In5AlAs2Sb4 in P3m1 (-2% biaxial strain in the (0001) plane) was studied in SCAN+rVV10, where its calculated Eg equals 0.00 eV.

Within HSE06@PBE, MgCN2 in R-3m (at 12 GPa) is found to have a calculated Eg of 4.88 eV.

Within HSE06, TiRhP in F-43m is found to have a calculated Eg of 1.67 eV.

AgInGeSe4 in I-4 was studied in HLE17, where its calculated Eg equals 1.45 eV. Experiment gives AgInGeSe4 (tetragonal) a band gap of 1.58 eV.

Within HSE12s, MgCaGe2P4 in I-4 is found to have a calculated Eg of 1.61 eV.

Ba2Nb2O7 in C2/m was studied in CAM-B3LYP, where its calculated Eg equals 8.74 eV.

Within OFR2, LiCa2Mg3Au6 in Cmmm is found to have a calculated Eg of 0.00 eV.

Within DD-r²SCANH, CdZnSe2 in Pmc21 is found to have a calculated Eg of 2.23 eV. Experiment gives CdZnSe2 (alloy, F-43m) a band gap of 2.1 eV (experimental value quoted from Adachi's 2009 compilation).

Within LDA, ordered In0.25Al0.75N in P3m1 (on the lattice of GaAl3N4) is found to have a calculated Eg of 1.74 eV.

Rb2YScSe3S in Pm was studied in HSE06, where its calculated Eg equals 2.60 eV.

Cs2HgSnSe4 in I-4 was studied in PBEsol, where its calculated Eg equals 0.90 eV.

Within HSE06, Hf2IrPtCu2Al2 in P-4m2 is found to have a calculated Eg of 0.00 eV.

Within PBEsol+D3(BJ), In2SnPb in I-4m2 (+1% uniaxial strain along [010]) is found to have a calculated Eg of 0.00 eV.

ordered Ba0.5Sr0.5LaAu2Sn2 in C2/m was studied in WC, where its calculated Eg equals 0.00 eV.

Hf4PtZn in Cmmm was studied in HSE06, where its calculated Eg equals 0.00 eV.

Within HSEsol, B20 NiSi is found to have a calculated Eg of 0.00 eV. Experiment gives NiSi (Pnma) a band gap of 0 eV (a metal, no gap).

Within DD-r²SCANH, vacancy-ordered double perovskite Cs2HfCl6 is found to have a calculated Eg of 7.50 eV. Experimentally, it has an optical gap of 5.6 eV (powder, photoluminescence excitation maximum of the intrinsic 375 nm emission).

Within HISS, La3CuSnSe7 in P63 (-2.4% biaxial strain in the (0001) plane) is found to have a calculated Eg of 2.38 eV.

InGaS3 in Cmc21 was studied in DD-RSH-CAM, where its calculated Eg equals 3.20 eV. Experimentally, InGaS3 (P61) has a band gap of 2.73 eV (imaging spectroscopic ellipsometry).

La4Ag3Zn in P4/mmm (at 2 GPa) was studied in rev-vdW-DF2, where its calculated Eg equals 0.00 eV.

Within LDA, CaS2 in I4/mcm is found to have a calculated Eg of 0.86 eV.

Within HISS, ordered Ba0.5Sr0.5ZrO3 in Imm2 (on the lattice of BaSrPb2O6) is found to have a calculated Eg of 5.72 eV.

alpha-SnS in Pnma was studied in r2SCAN, where its calculated Eg equals 1.18 eV. Experiment gives it a band gap of 1.08 eV (orthorhombic).

Within PBEsol+D3(BJ), InAl3N2As2 in P3m1 (+2.4% shear strain between [1-100] and [11-20]) is found to have a calculated Eg of 0.00 eV.